* Bi₂Se₃ (bismuth selenide) (P2₁/m): hybrid DFT (HSE06) atomic volume 32.5 A^3/atom [observed: Bi2Se3 (R-3m): volume = 28.38 Å³/atom (diffraction)]
* Al₃Zn (C2/m), Cd_Zn, 1/9 substitution: DFT (r2SCAN) energy of substitution 0.43 eV
* Ba₂Bi₄CaPd₃ (P4̄m2), neutral V_Bi (site 3 of 3), 30-atom simulation cell: DFT (r2SCAN) density of states within about 0.4 eV of the Fermi energy 0.462 states/eV per atom
* Cu2In2S3Te (C2): AK13 (remark: doubtful) relative permittivity εr (electronic contribution, averaged over directions) 8.111, long-wavelength refractive index n∞ averaged over polarisation directions 2.848
* Rh₄Si₃Sr (P4/mmm), neutral V_Rh, 32-atom simulation cell: DFT (PBEsol) density of states within about 0.4 eV of the Fermi energy 0.396 states/eV per atom
* Cd₄Se₂Te₃Zn (Imm2), (010) facet, thickness t = 8.8 Å: r²SCAN+SOC (remark: doubtful: it includes the strain energy of another functional's geometry) surface energy σ 0.30 J/m²
* MgGa2 (I4/mmm): GAM elastic Debye temperature θD 279.1 K
* Fe₅GaGe₂ (I4/mmm), neutral V_Fe (next to 8 Fe), 32-atom supercell, elemental reference states: GAM (remark: doubtful: it includes the strain energy of another functional's geometry) defect formation energy 2.71 eV
* BaAl2S2Se2 (Cccm), O substituting for S, 1 in 8: SevenNet-0 (machine-learned potential) energy of substitution -1.89 eV
* LaNpAu4Ge4 (Cmmm): DFT (r2SCAN) atomic volume 20.4 A^3/atom
* Al₂CuFePt₂Ti₂ (P4̄m2), Ag_Cu, 1/4 substitution: DFT (r2SCAN) energy of substitution 0.66 eV
* Pb₃Se₂Te (P3̄m1): DFT (PBEsol) atomic volume 30.0 A^3/atom
* Ga₃NiSr (I4mm): DFT (r2SCAN) atomic volume 19.1 A^3/atom
* C₃FeLa₃ (Cmcm), (001) facet, thickness t = 13.6 Å: HSE12s density of states within about 0.2 eV of the Fermi energy 0.311 states/eV per atom, spin polarization around the Fermi energy 22.32 %, maximum atom-resolved spin moment 2.260 μ_B
* Ga₄IrLa₂Rh₃ (P4̄m2), neutral V_Rh (site 3 of 3), 30-atom supercell, elemental reference states: hybrid DFT (HSE06) (remark: doubtful: it includes the strain energy of another functional's geometry) defect formation energy 2.18 eV
* Zn₂TiO₄ (zinc orthotitanate) (Fd3̄m), neutral V_Zn, 28-atom simulation cell: DFT (r2SCAN) total magnetic moment per cell 2 μ_B, maximum atom-resolved spin moment 0.143 μ_B
* Ca₃Ni₂S₁₂Sr₅ (R32): optPBE-vdW (remark: doubtful: it includes the strain energy of another functional's geometry) ΔE_mix vs. R3̄c Ca₄NiS₆ and R3̄c Sr₄NiS₆ 20.38 meV atom⁻¹
* IrMgP (Pnma), (100) facet, thickness t = 6.4 Å: DFT (r2SCAN) work function Φ 4.37 eV
* alpha-lithium antimonide, Hg_Li (9-fold site), 4.17% Hg-doped: r²SCANh calculated width of the largest electronic gap close to EF 0.395 eV, calculated electronic gap between occupied and empty levels 0.000 eV [observed: Li3Sb (hexagonal, P63/mmc): band gap = 1.0 eV (n-type)]
* RhSr₂Zn (R3m), (112̄0) facet, thickness t = 4.3 Å: DFT (r2SCAN) mean distance to the closest neighbouring atom 2.666 Å, slab thickness d between the centres of the outermost atoms 3.107 Å, smallest interatomic separation 2.436 Å
* CuSeTe (P2₁3), (001) facet, thickness t = 9.4 Å: DFT (PBEsol) mean distance to the closest neighbouring atom 2.516 Å, slab thickness d between the centres of the outermost atoms 8.155 Å, smallest interatomic separation 2.453 Å
* GeMoO₄ (I4₁md), neutral Ge_Mo, 24-atom simulation cell: r²SCAN+rVV10 density of states within about 0.4 eV of the Fermi energy 0.151 states/eV per atom, spin polarization around the Fermi energy 97.03 %, total magnetic moment per cell 6 μ_B, maximum atom-resolved spin moment 1.346 μ_B
* Pt₇V (I4/mmm), (100) facet, thickness t = 5.8 Å: hybrid DFT (HSE06) magnetic moment per atom 0.04 μB/atom
* GaInLu₂O₆ (C2/m): DFT (PBEsol) electron band mass 0.28 m₀